crystal; symmetry; system; method; remark; result; measured
spherocobaltite (cobaltous carbonate); -; -; DFT (PBE); -; c lattice constant 15.039 Å; a = 4.66, c = 15.08 Å (G0_1 type)
inverse spinel cobalt gallate; Imma, #74; -; LAK; -; Co spin magnetic moment ms 2.59 μB; -
Br2 Hg3 Se2; C2/m, #12; -; r2SCAN, corrected for spin-orbit coupling; -; computed Eg 1.78 eV; band gap = 2.22 eV (direct)
2-MnP4; P-1; on the r2SCAN structure; LC-ωPBE; -; computed lowest direct bandgap 6.30 eV; MnP4 (monoclinic 8-layer (8L), C2/c): band gap = 0.28 eV (single crystal, thermal gap, twice the resistivity activation energy, resistivity vs temperature)
MnP-type platinum monogermanide; Pnma, #62; -; optB88-vdW; -; "a-axis lattice constant 5.872 Å; lattice constant b 3.749 Å; c lattice constant 6.173 Å"; a = 5.75, b = 3.72, c = 6.11 Å (powder, X-ray diffraction, on the paper's own axes)
thallous selenate; Pnma, #62; -; optB86b-vdW; -; "a-axis lattice constant 7.958 Å; lattice constant b 5.988 Å; c lattice constant 10.975 Å"; a = 7.927, b = 6.086, c = 10.934 Å (291 K, diffraction, on the paper's own axes)
rutile MnF2; P42/mnm; -; PBE+D3; D3 may have made this false; top Γ-point phonon frequency ν_max with the long-range dipole-dipole (LO-TO) correction 467 1/cm; -
cerium monosulfide; Fm-3m, #225; -; revPBE+D3; -; "G (polycrystalline average) 55.6 GPa; polycrystalline Young's modulus E 140 GPa; orientation-averaged Poisson's ratio 0.258; C11 277 GPa; C12 5.8 GPa; C13 5.8 GPa"; -
YMnO3; P63cm; -; PBE0; -; computed Eg 3.40 eV; optical gap = 1.28 eV (hexagonal, single crystal, 298 K, absorption edge)
CsCl-type TmCd; -; -; rev-vdW-DF2; -; "C33 84.7 GPa; C44 47.6 GPa; C66 47.6 GPa"; -
Pb1 Te3 Tl4; I4/mcm, #140; -; MS2; -; E_form -0.29 eV atom⁻¹; -
NbAu2; P6/mmm; -; DFT (r2SCAN); -; "a-axis lattice constant 4.663 Å; c lattice constant 2.740 Å"; a = 4.61, c = 2.72 Å (diffraction)
Bi2Ga4O9; Pbam; -; HSEsol; -; "C33 230 GPa; C44 71.2 GPa; C66 80.8 GPa"; -
tetragonal spinel lithium zinc niobate; -; -; revPBE; -; total (electronic + ionic) dielectric constant 19.5; static permittivity = 14.6 (powder, microwave resonance at 8.7 GHz)
KV4O10; Cmcm; -; PBE+U; -; magnetization M 0.07 μ_B/atom; -
delta-molybdenum mononitride; P63mc, #186; -; revPBE+D3; -; cell volume per atom 9.8 Å³ per atom; volume = 10.01 Å³/atom (diffraction)
Hf1 Rh1; Pm-3m, #221; -; rVV10; -; Rh spin magnetic moment ms 0.00 μB; -
Cd1 Cs1 Gd1 Se3; Cmcm, #63; -; optB88-vdW; -; Gd spin magnetic moment ms 6.88 μB; -
villiaumite (sodium fluoride); -; -; DFT (PBE); -; cell volume per atom 13.0 Å³ per atom; volume = 12.49 Å³/atom (341 K, diffraction)
tetragonal Ru2Ge3; -; -; AM05; -; "a-axis lattice constant 5.703 Å; c lattice constant 9.204 Å"; a = 5.709 Å (tetragonal Ru2Si3 type, x-ray diffraction)
gillespite (BaFeSi4O10); -; -; PBE+D3; D3 may have made this false; "a-axis lattice constant 7.551 Å; c lattice constant 16.247 Å"; a = 7.495, c = 16.05 Å (gillespite, X-ray diffraction)
Ba3 P4 S16 Tb2; Pbcn, #60; -; rVV10; -; "a-axis lattice constant 19.236 Å; lattice constant b 10.314 Å; c lattice constant 12.717 Å"; a = 19.113, b = 10.261, c = 12.616 Å (293 K, diffraction, on the paper's own axes)
orthorhombic potassium cyanide; Pmmn, #59; -; HSE06+D3; -; K0 19 GPa; KCN (cubic, Fm-3m): bulk modulus = 14.3 GPa (single crystal, 298 K, derived from single-crystal elastic constants)
indium sesquitelluride; Imm2, #44; -; rev-vdW-DF2; -; cell volume per atom 36.2 Å³ per atom; In2Te3 (F-43m): volume = 35.18 Å³/atom (diffraction)